DFT results

Within r2SCAN, wurtsalt ZnZrN2 [P3m1] is found to have a V/N of 12.3 Å^3/atom.
Within r2SCAN, CaMn3V4O12 [Im-3] is found to have a formation energy per atom of -2.57 eV atom⁻¹.
Within HSE06, Mg4O(AsO4)2 [P21/c] is found to have a computed band gap of 5.34 eV.
KAg7Rh8S16 [Cm] was studied in r2SCAN, where its computed energy gap including spin-orbit interaction equals 0.69 eV.
Within derived from a search for surface states (r2SCAN+rVV10), the cadmium zinc selenide CdZn2Se3 [Cc] (remark: may differ on a face or cut of like energy) is found to have a semilocal Eg(surface)/Eg(bulk) of 98 %.
Within r2SCAN, cadmium diarsenide (CdAs2) [P43212] is found to have a shear modulus μ of 22 GPa and a Young's modulus (Y) of 59 GPa.
Within HSE06, ordered Hg0.2Cd0.8Te [I-4] is found to have a computed band gap of 1.24 eV. Experiment gives Hg0.2Cd0.8Te (alloy, F-43m) a band gap of 1.05 eV (300 K, optical transmission).
AgHg2InSe4 [I-42m] was studied in r2SCAN+rVV10, where its bulk modulus equals 51 GPa.